Calculations on NbCo2CsS6 (C2, No. 5) with r²SCAN yield an average volume per atom of 24.3 Å^3/atom.

Calculations on NbLaBa2O6 (C2/m, No. 12) with DD-r²SCANH with spin-orbit coupling yield a calculated electronic band gap of 5.43 eV.

With HSE06, we obtain for lithium oxide bromide antiperovskite a calculated electronic band gap of 5.88 eV.

Calculations on CuHS (P21, No. 4) with HSE06 yield a calculated direct band gap of 2.77 eV.

Calculations on Zr4Si3Sb5 (P-4m2, No. 115) with r²SCAN+rVV10 yield a ΔEf of -0.65 eV per atom.

Calculations on wadeite-type potassium tetrasilicate with r²SCAN yield a ΔEf of -2.86 eV per atom. Experiment gives K2Si4O9 (β) a formation enthalpy of -4330.4 kJ/mol (298 K).

With PBEsol, we obtain for BaPdCd (P63/mmc) an ωln of 5.5 meV and a twice the first moment of the Eliashberg function α²F(ω) of 19 meV².

With r²SCAN+rVV10, we obtain for RuSrB (P4/nmm, No. 129) a ΔEf of -0.31 eV per atom.

With r²SCAN, we obtain for SnGa3Ba (I4mm, No. 107) a net spin moment of 0.00 Bohr magnetons per atom.

Calculations on aluminum orthotantalate (AlTaO4) (P21/c, No. 14) with r²SCAN yield a ΔEf of -3.14 eV per atom.

Calculations on Ir6NiSc (Fm-3m, No. 225) with PBEsol yield a net spin moment of 0.00 Bohr magnetons per atom.

Calculations on alpha-Na3PO4 (P-421c) (no spin) with r²SCAN yield an average volume per atom of 12.2 Å^3/atom.

With isotropic Eliashberg theory in r²SCAN, we obtain for L10 HgPd an isotropic Eliashberg Tc (r2SCAN) of 0.0 K.

With r²SCAN, we obtain for Al2Ga3Sc (P4mm, No. 99) a ΔEf of -0.32 eV per atom.

With r²SCAN, we obtain for sodium tetrathioarsenate (Na3AsS4) (R3c, No. 161) a calculated electronic band gap of 1.94 eV.

Calculations on strontium thorate (SrThO3) (R3c, No. 161) with r²SCAN yield a ΔEf of -3.62 eV per atom.

Calculations on barium gallate (BaGa2O4) (Cm, No. 8) with a calculation of effective masses (r²SCAN on HSE06's structure, without spin-orbit coupling) yield an avg. mh* of 2.78 m₀, an electron DOS mass of 0.39 m₀, an effective electron mass mn* in the direction of lowest mass of 0.38 m₀, a heaviest principal electron mass of 0.41 m₀, an energy of the next band above the CBM at the same k-point, relative to the CBM of 2.91 eV and a DOS effective mass md* for holes of 5.16 m₀.

Calculations on BeAu (P213, No. 198) with PBEsol yield a room-temperature resistivity of 22.9 μΩ·cm.

Calculations on CuAl3 (P4/mmm) with r²SCAN+rVV10 yield a largest principal value of the plasma frequency tensor of 9.85 eV and a range of the plasma energy ħω_p over all directions (highest minus lowest) of 1.80 eV.

With r²SCAN+rVV10, we obtain for HF·H2O (P3, No. 143) a D_calc of 1.65 g cm⁻³, an E_hull (compound itself excluded from the hull) of 39 meV per atom and a cohesive energy per atom of 3.47 eV per atom.

Calculations on BaPdSnBi (Cmcm) with r²SCAN+rVV10 yield a ΔEf of -0.80 eV per atom.

Calculations on MgThH6 (R-3m, No. 166) (temperature: 600, doping: 21) with a relaxation time of 10 fs in r²SCAN with spin-orbit coupling yield an n-type PF_max (600 K, τ = 10 fs) of 60.4 μW/(cm K²) and a p-type power factor maximised over carrier concentration at 600 K for a 10 fs scattering time of 87.8 μW/(cm K²).

With r²SCAN, we obtain for PtBaC3 (R-3m, No. 166) an electrical resistivity due to phonon scattering at 300 K in the direction of highest conductivity, calculated with r²SCAN of 4.34 μΩ·cm.

With r²SCAN+rVV10, we obtain for SnCaSiO5 (C2/c, No. 15) a net spin moment of 0.00 Bohr magnetons per atom.

With r²SCAN+rVV10, we obtain for rubidium hexafluorohafnate(IV) (Rb2HfF6) (P-3m1, No. 164) an average volume per atom of 16.5 Å^3/atom. In the lab, it shows a volume of 17.43 Å³/atom (diffraction).

Calculations on SrMgHg2 (Fm-3m) with r²SCAN, from the optical spectrum yield a ħω_p (Drude) of 6.46 eV.

Calculations on OsTc2WHf2 (P4/mmm, No. 123) with PBEsol yield a ρel-ph (T = 300 K, lowest-resistivity direction) of 5.48 μΩ·cm, a maximum-to-minimum directional resistivity ratio of 1.28, a phonon contribution to the electrical resistivity at 77 K (Ziman formula) of 0.84 μΩ·cm, a phonon-limited (1/ρ)(dρ/dT) at T = 300 K of 0.367 % per K, a Drude scattering time τ at 300 K of 36.1 fs and a DFT-PBEsol intraband plasma frequency of 4.79 eV.

With r²SCAN+rVV10, we obtain for ZrPdCl6 (C2/m, No. 12) a D_calc of 3.38 g cm⁻³, an E_hull (compound itself excluded from the hull) of 51 meV per atom and a cohesive energy per atom of 3.85 eV per atom.

With HSE06, we obtain for ordered K0.5Na0.5TlTe2 (I422, No. 97) a calculated electronic band gap of 0.39 eV.

With r²SCAN, we obtain for Li7Ba2Pd (R3m) a lowest energy among non-FM spin configurations, referenced to FM of 19 meV per magnetic atom.

With r²SCAN, we obtain for CoFeMnTi (F-43m, No. 216) an average volume per atom of 12.5 Å^3/atom.

Calculations on Hf2Nb3H3 (P4/nmm) with r²SCAN yield a transport spin polarization (negative if minority spins dominate) of 0.0 %, a lowest Drude plasma frequency in any crystal direction of 2.12 eV, a largest principal value of the plasma frequency tensor of 6.02 eV, a resistivity × mean free path (ρλ) of 8.7 10⁻¹⁶ Ω m², a ρ0λ along the optimal transport axis of 6.2 10⁻¹⁶ Ω m² and a highest ρλ among the transport axes of 45.7 10⁻¹⁶ Ω m².